| Crystal | Symmetry | Theory | Volume [Å³/atom] | observed |
|---|---|---|---|---|
| cubic CaSO₄ | F4̄3m, no. 216 | WC | 25 | CaSO4 (Cmcm): volume = 12.72 Å³/atom (diffraction) |
| cubic Eu₃AsBr₃ | I4₁32, no. 214 | PBE+U | 36 | - |
| orthorhombic Ti₆TaZrSi₈ | Pmm2, no. 25 | DFT-r2SCAN | 15 | - |
| orthorhombic B₈N₆PAs | Pmm2, no. 25 | GFN1-xTB (tight binding) | 10 | - |